crystal; symmetry; system; functional; remark; result; experiment
BaSr₂MgAs₂O; I4mm; -; HSE06; -; mean electron mass 0.16 electron masses; -
TiAl₂; Pmmn; (001) biaxial strain, ε = +1.5%; LDA; -; calculated band gap 0.0 eV; -
Mg₃PbSe₂Te₂; Fmm2; -; r2SCAN; -; energy of formation -1.0 eV per atom; -
ZrSnS2Se2; Cm; -; HSE06+D3(BJ); doubtful; calculated band gap 0.4 eV; -
tetragonal BiOBr; P4/nmm; -; GW (G₀W₀@PBE); -; "onset of strong absorption (10 per μm) 4.675 eV; reflectance at 589 nm 17.63 %; refractive index at 589 nm 2.448; extinction coefficient at 589 nm 0.000; refractive index at 193 nm 3.007; extinction coefficient at 193 nm 2.357"; BiOBr (layered BiOBr, P4/nmm): refractive index = 2.2 (nanostructure, at 1550 nm, in the basal plane, spectral ellipsometry)
ZrSc₂Pt₃Hg₃; Amm2; lattice parameters set to ZrSc₂Pt₃Zn₃ values; PBEsol; -; density of states within about 0.2 eV of the Fermi level 0.663 states/eV per atom; -
Ti₅VAg₈; Cmmm; -; BEEF-vdW; not the ground state; net moment 0.2 μB per atom; -
Ti₂Pd₃NiGe₃; Amm2; -; SevenNet-l3i5 (machine-learned potential); without LO-TO splitting; top optical phonon 255 cm⁻¹; -
manganese ditelluride; Fd-3m; -; rev-vdW-DF2; doubtful: differences from other cells or methods may come from unequal k-meshes, smearings or other settings; spin polarisation near the Fermi level -10.76 %; -
K₂HfHF₅; Amm2; -; r2SCAN; -; calculated smallest direct gap 5.800 eV; -
NbIr₂Co; P4/mmm; -; HSEsol; -; "density of states within about 0.2 eV of the Fermi level 0.266 states/eV per atom; mean Fermi velocity 7.199 10⁵ m/s"; -
Ga4AlN2As3; R3m; -; r2SCAN; -; volume 18 Å³ per atom; -
CrPd₁₂Zn₃; P4/mmm; -; PBEsol; -; net moment 0.1 μB per atom; -
Fe₂Pt₃Ni₇; C2/m; -; HSE06; -; volume 13 Å³ per atom; -
RbKOsO₂F₄; Cm; at a pressure of 12 GPa; HSEsol; -; calculated band gap 3.1 eV; -
Co₂PtIr₂Al₃; Pmm2; lattice parameters set to Co₂PtNi₂Al₃ values; PBEsol; -; "mean distance to the nearest neighbour 2.406 Å; mean distance from the Ir site to its 12 nearest neighbours 2.605 Å"; -
Ba₂TiO₂S₂; P2₁/m; -; GW (G₀W₀@r2SCAN); -; calculated band gap 4.6 eV; -
Y5Cu4Ga; P4/mmm; +2.4% uniaxial strain along [001], other dimensions held; r2SCAN; -; "mean distance to the nearest neighbour 3.033 Å; shortest distance from Cu to its first shell of neighbours 3.022 Å; longest distance from Cu to its first shell of neighbours 3.033 Å"; -
Rb₈AgAuBr₆; Immm; -; r2SCAN+rVV10; doubtful: it includes the strain energy of another functional's geometry; energy of formation -1.6 eV per atom; -
Cs₂MoBr₅I; I4mm; -; LDA; doubtful: it includes the strain energy of another functional's geometry; energy of formation -1.6 eV per atom; -
ordered Hf₀.₂₅Zr₀.₂₅Ti₀.₅Se₂; -; ultrathin sheet, uniaxially strained in-plane by +0.5%, normal to a shortest lattice vector; GW (G₀W₀@r2SCAN); -; calculated band gap 1.0 eV; -
RhRu₆; R-3m; -; PET-OMAD-S (machine-learned potential); -; bulk modulus 317 GPa; -
beta-indium monoselenide; -; -; evGW@r2SCAN; -; calculated smallest direct gap 1.559 eV; band gap = 1.28 eV
Zr₂HgAl; Amm2; -; LAK; -; "density of states within about 0.2 eV of the Fermi level 0.737 states/eV per atom; mean Fermi velocity 4.013 10⁵ m/s"; -